Simulation summary

formula & symmetry & system & method & cell volume per atom [Å³/atom] & experiment \\
\hline
CsRbK$_2$Au$_2$Sb$_2$ & Pm & - & DFT-r2SCAN & 37.4 & - \\
AgCuAl$_2$Te$_4$ & I$\bar{4}$ & - & DFT-r2SCAN & 29.0 & - \\
In$_2$SnS & I$\bar{4}$2d & +2.25% strain applied along the [110] axis & mBEEF & 31.6 & - \\
Ca2Mg3Pd2 & C2/m & -1% biaxial strain in the (001) plane & DFT-PBEsol & 22.0 & - \\
Mg$_2$PdSi$_2$ & P4/mbm & - & DFT-r2SCAN & 16.7 & - \\
NaAuF$_4$ & C2/m & - & DFT-r2SCAN & 15.2 & NaAuF4 (I4/mcm): volume 13.90 Å³/atom (diffraction) \\
inverse perovskite Sr$_3$SnO & - & (001) biaxial strain, ε = +2.4% & MACE-MPA-0 (machine-learned potential) & 28.4 & - \\
Zr$_3$InB$_4$ & Pmmm & - & DFT-PBEsol & 12.8 & - \\